Computed values

crystal	space group	system	theory	remark	result	measured
MgAl2Te4	#87	temperature: 300	Boltzmann equation in r2SCAN+rVV10	relaxed again to a volume 9% larger than its try's	mean lattice thermal conductivity in r2SCAN with dispersion forces at 300 K 3.6 W/(m K); lattice thermal conductivity in its worst direction at 300 K by the Boltzmann equation in r2SCAN 2.80 W/(m K); ratio of the best direction's lattice thermal conductivity to the worst's at 300 K by the Boltzmann equation in r2SCAN 1.90; mean width of the phonons, as a share of their frequency, at 300 K by the Boltzmann equation in r2SCAN 1.16 %; share of the lattice thermal conductivity that is tunnelling between modes at 300 K by the Boltzmann equation in r2SCAN 1.44 %	-
ordered Ge0.75Si0.25O2	#65	temperature: 300	r2SCAN+rVV10	-	lattice thermal conductivity in its best direction at 300 K by the Boltzmann equation in r2SCAN 49.76 W/(m K); mean lattice thermal conductivity with one isotope of each element at 300 K by the Boltzmann equation in r2SCAN 43.04 W/(m K); share of the heat-carrying phonons' scattering that is by four-phonon collisions at 300 K by the Boltzmann equation in r2SCAN 2.0 %; free path beyond which half of the heat is carried at 300 K by the Boltzmann equation in r2SCAN 72.5 nm; lattice thermal conductivity along a at 300 K by the Boltzmann equation in r2SCAN 34.91 W/(m K); lattice thermal conductivity along b at 300 K by the Boltzmann equation in r2SCAN 38.33 W/(m K)	-
YSi3	#139	(100) facet	r²SCAN	-	work function 4.3 eV	-
anti-CdCl2-type Y2C	-	(0001) facet	r2SCAN+D4	-	work function 3.5 eV	Y2C (R-3m): work function 2.9 eV (polycrystal, photoelectron spectroscopy)
langasite-type La3Ga5HfO14	-	-	HSE	-	computed band gap 5.6 eV	-
Suzuki-phase Na6MgBr8	-	-	r²SCAN	-	electronic permittivity by r2SCAN 2.71	-
half-Heusler LiInSi	-	-	r2SCAN with the gap of HSE06, with independent particles	-	film's extinction coefficient k at 365 nm 2.97; film's refractive index n at 365 nm 4.48	-
ReRuOs2	#187	-	time-dependent r2SCAN	-	main peak of electron energy loss by TDDFT 30.5 eV	-
MoRu3Ge3Si	#146	-	r²SCAN	-	formation energy -0.3 eV/atom	-
Hf3Ge	#86	(121) facet	r²SCAN	-	surface energy 2.1 J/m2	-
Rb4La2BiSbF16	#1	-	r²SCAN	-	volume 17 Å³/atom	-
rhombohedral CuFeO2	-	-	r2SCAN+U	-	volume 11 Å³/atom	volume 11.41 Å³/atom (diffraction)